Calculated properties

revPBE gives SnSi7 [P-43m] a calculated energy band gap of 0.25 eV.

rev-vdW-DF2 predicts that ZnPbO2 [P4mm] ([110] axis strained by +2.4%, remaining dimensions unchanged) (remark: doubtful) has a direction-averaged hole mass m_h (harmonic mean) of 0.838 mₑ.

optB86b-vdW predicts that TaSiC2 [P3m1] has a density of states within about 0.4 eV of the Fermi energy of 0.368 states/eV per atom.

MACE-MPA-0 (machine-learned potential) gives CuMgO2 [Amm2] a K_0 of 164 GPa.

PBE predicts that Ga4Fe2CrV9 [Pm] has a total magnetic moment per atom of 0.00 μB/atom.

Experiment gives unstrained Sn2OF2 (C2/m) a volume of 18.87 Å³/atom (diffraction). LDA gives Sn2OF2 [C2/m] ((001) plane strained biaxially by -0.5%) a volume per atom of 16.9 A^3/atom.

r2SCAN gives ordered PtGe0.25Si0.75 [Pmc21] an a-axis length of 3.623 Å, a unit-cell edge length b of 12.04 Å, a unit-cell parameter c of 5.668 Å, a mass density of 12.59 g/cc, a ⟨d_NN⟩ of 2.429 Å and a minimum first-shell distance around Ge of 2.489 Å.

In the lab, NbTiCN (alloy, Fm-3m) shows a Poisson's ratio of 0.22 (sound velocity). rev-vdW-DF2 gives NbTiCN [P4/mmm] a single-crystal elastic constant C13 of 134.5 GPa, a single-crystal elastic constant C33 of 643.6 GPa, a single-crystal elastic constant C44 of 164.9 GPa, a Poisson's ratio (Hill) of 0.231, a polycrystalline P-wave velocity of 9.160 km s⁻¹ and a S-wave velocity of the polycrystalline material of 5.417 km s⁻¹.

PBE gives γ-TiCu [P4/nmm] (at 1.5 GPa) a density of states within about 0.2 eV of the Fermi energy of 0.617 states/eV per atom and an average v_F of 3.834 10⁵ m/s.

In the lab, unstrained NaBiO3 (R-3) shows a band gap of 2.62 eV. HSE06@PBE predicts that ilmenite NaBiO3 [R-3] (+1.8% shear strain between [11-20] and [1-100]) has a calculated energy band gap of 2.58 eV.

CHGNet 0.3.0 (machine-learned potential) gives NbCrSe2O10 [P4] a Voigt–Reuss–Hill shear modulus of 27.74 GPa, an aggregate Young's modulus Y (VRH) of 65.00 GPa, a single-crystal elastic constant C11 of 100.5 GPa, a single-crystal elastic constant C12 of 5.82 GPa, a single-crystal elastic constant C13 of 11.21 GPa and a single-crystal elastic constant C33 of 51.18 GPa.

PBE gives a two-dimensional (2D) nanosheet of ordered InSe0.5S0.5 (-2% in-plane biaxial strain) (remark: doubtful) an E_vac − E_VBM of 6.34 eV.

LDA (VWN) predicts that ordered WS1.25Se0.75 [Pm] (Pm-ordered, unlike-pair fraction 25%) has a calculated minimum direct band gap of 1.228 eV.

Measurements on unstrained HfSe2 (P-3m1) find a density of 7.46 g/cm³. PBE predicts that hafnium diselenide [P21/c] ((100) plane strained biaxially by +1%) has an a-axis length of 6.383 Å, a unit-cell edge length b of 6.761 Å, a unit-cell parameter c of 6.763 Å, a mass density of 7.751 g/cc, a ⟨d_NN⟩ of 2.682 Å and a minimum first-shell distance around Hf of 2.633 Å.

PET-MAD-S 1.6 (machine-learned potential) gives Al3B5As8 [Cm] a K_0 of 89 GPa.

PET-MAD-S 1.6 (machine-learned potential) predicts that CuPt-type In0.5Al0.5P has a total energy with respect to the P3m1 configuration with 17% unlike-atom pairs of -0.377 meV atom⁻¹.

PBEsol gives In2AlGaO6 [Cm] an electron band mass of 0.22 mₑ.

r2SCAN predicts that WV [I41/amd] (remark: doubtful) has a density of states within about 0.4 eV of the Fermi energy of 0.842 states/eV per atom.

rSCAN predicts that LuNi2B2C [I4/mmm] has a density of states within about 0.2 eV of the Fermi energy of 0.486 states/eV per atom.

PET-OMat-S (machine-learned potential) gives LiPbTiH6 [F-43m] (+2% biaxial strain in the (001) plane) a ΔE vs. the undeformed cell of 2.036 meV atom⁻¹ and a mean in-plane stress (negative in compression) of 1.347 GPa.

PBE predicts that FeRhNi2 [P3m1] has a basal-plane resistivity scaling figure of merit (ρ_0λ) of 6.134 10⁻¹⁶ Ω m² and a ρ_0 × λ (∥ c) of 13.43 10⁻¹⁶ Ω m².

As measured, AlSb (F-43m) has a band gap of 1.65 eV (indirect). WC gives wurtzite aluminum antimonide (wurtzite starting geometry) a calculated energy band gap of 0.94 eV.

PBE predicts that HgFe12Mg16 [Cm] has a ΔH_f of 0.18 eV per atom.

r2SCAN gives Co8PtFe2Mn [Pmm2] a density of states within about 0.4 eV of the Fermi energy of 0.729 states/eV per atom, a spin polarisation of the electronic states near the Fermi level of -55.50 % and a max. atomic spin moment m_s of 3.232 μB.

PBE gives B3V3N8 [Pm] (remark: doubtful) a ΔH_f of -0.53 eV per atom.

SevenNet-l3i5 (machine-learned potential) gives ordered Hf0.375Ti0.625N [P4/mmm] a K_0 of 269 GPa.

optB88-vdW gives matlockite-type bismuth oxybromide (uniaxial strain ε = +0.75% along [100]) (remark: doubtful) a direction-averaged hole mass m_h (harmonic mean) of 1.219 mₑ.

PBE+rVV10L predicts that MoTiSe4 [Imma] has a density of states within about 0.4 eV of the Fermi energy of 0.606 states/eV per atom.

PBEsol gives Ti2TaHfSi4 [Pmmm] (external pressure of 12 GPa) an a-axis length of 3.543 Å, a unit-cell edge length b of 4.247 Å, a unit-cell parameter c of 7.517 Å, a mass density of 8.332 g/cc, a ⟨d_NN⟩ of 2.571 Å and a minimum first-shell distance around Ta of 2.584 Å.

r2SCAN predicts that a two-dimensional (2D) nanosheet of GeSb2Se4 (remark: doubtful) has an electron affinity χ of 4.68 eV.

CHGNet 0.3.0 (machine-learned potential) gives KNbO3 [Pm-3m] (+2.25% biaxial strain in the (001) plane, other dimensions held) a ΔE vs. the undeformed cell of 17.14 meV atom⁻¹ and a mean in-plane stress (negative in compression) of 8.729 GPa.

PBE gives B5AlN4P2 [Cm] (remark: doubtful: the result may have an error that comes from the set-up or the analysis) an average distance from the B site to its first coordination shell of 1.732 Å.